Simulation summary

Formula; Space group; Case; Functional; Volume [Å^3/atom]; measured
GeHf5N8; R-3m, No. 166; -; mBEEF; 12.5; -
B4P3N; Imm2; +3% biaxial strain in the (010) plane; r2SCAN+rVV10; 15.6; -
CaGaN; P4/nmm, No. 129; -; DFT (r2SCAN); 16.0; volume = 16.05 Å³/atom (diffraction)
BiRhZr; F-43m, No. 216; ε_biax = +2% in the (001) plane; SCAN; 22.1; -
Al2As4Sr3; C2/c, No. 15; at 0.5 GPa; DFT (PBEsol); 26.0; -
Rb2YScS4; P-3m1; -; SCAN+rVV10; 25.4; -
Br4Cs2O2Os; C2/m, No. 12; -; SevenNet-l3i5+D3(BJ) (machine-learned potential); 31.3; -
MgCdTe2; P-4m2; -; MACE-MPA-0+D3(BJ) (machine-learned potential); 34.1; -
HfTe; Pnma, No. 62; -; SevenNet-l3i5 (machine-learned potential); 24.1; -
Ca3PBr3; Pm-3m; -; WC; 28.0; -
AlCuTe2; R3m, No. 160; under uniaxial strain of +4.5% in the [1-100] direction; hybrid DFT (HSE06); 28.3; -
GePb4Sn3; Amm2, No. 38; -; DFT (r2SCAN); 36.9; -